DFT results

| Crystal | Symmetry | System | Method | Mean atomic volume [Å^3/atom] | measured |
|---|---|---|---|---|---|
| Al$_2$GaN$_3$ | I4/mmm | - | DFT (PBEsol) | 9 | - |
| ω-Ti | - | at 4 GPa | GFN1-xTB (tight binding) | 18 | Ti (P63/mmc) at ambient pressure: volume 17.66 Å³/atom (diffraction) |
| LaRu$_2$Si$_2$ | I4/mmm | - | DFT (PBEsol) | 17 | - |
| rock salt CdS | Fm$\bar{3}$m | - | r2SCAN meta-GGA | 20 | CdS (F-43m): volume 24.81 Å³/atom (diffraction) |
| 8H-CSi | - | started as P63mc (form 2) | r2SCAN meta-GGA | 10 | volume 10.34 Å³/atom (8-layer polytype, diffraction) |
| B2 CaPd | - | - | WC | 21 | - |
| CNNaO | R3m | - | MACE-MPA-0 (machine-learned potential) | 15 | volume 13.93 Å³/atom (diffraction) |
| PZr | Fm$\bar{3}$m | - | r2SCAN meta-GGA | 19 | volume 18.30 Å³/atom (diffraction) |